Simulation summary

tetragonal SrAu$_{2}$O$_{4}$ (I4$_{1}$/a) | r2SCAN0 | V/N: 13.8 Å^3/atom [experiment: volume = 13.88 Å³/atom (diffraction)]
rhombohedral Pb$_{2}$TeS (R$\bar{3}$m) | r²SCAN | V/N: 30.5 Å^3/atom
monoclinic Ba$_{3}$Gd$_{2}$O$_{5}$(O$_{2}$) (C2/m) | r²SCAN | V/N: 18.4 Å^3/atom
monoclinic Cu$_{2}$MgIn$_{2}$S$_{5}$ (Cm) | r2SCAN+rVV10 | V/N: 21.3 Å^3/atom
cubic W$_{3}$Al$_{2}$C (P4$_{1}$32) | r²SCAN | V/N: 13.4 Å^3/atom
orthorhombic Sr$_{2}$Au$_{3}$As (Imm2) | r2SCAN+rVV10 | V/N: 24.6 Å^3/atom
β′-As2Te3 (P21/m) | r2SCAN+D4 | V/N: 28.9 Å^3/atom [experiment: As2Te3 (C2/m): volume = 28.35 Å³/atom (300 K, diffraction)]
orthorhombic Cu$_{2}$ZnSiSe$_{4}$ (Pmn2$_{1}$) | r2SCANh | V/N: 21.1 Å^3/atom
tetragonal Ca$_{2}$LaSnN (P4/mmm) | HSE06 | V/N: 24.5 Å^3/atom
orthorhombic In$_{5}$P$_{3}$S$_{3}$ (Pmm2) | r2SCAN+rVV10 | V/N: 26.2 Å^3/atom
cation-ordered orthorhombic ZnTiN$_{2}$ | HSE06+D3 | V/N: 11.6 Å^3/atom
tetragonal Zn$_{2}$SiS$_{4}$ (I$\bar{4}$2m) | B3LYP | V/N: 22.0 Å^3/atom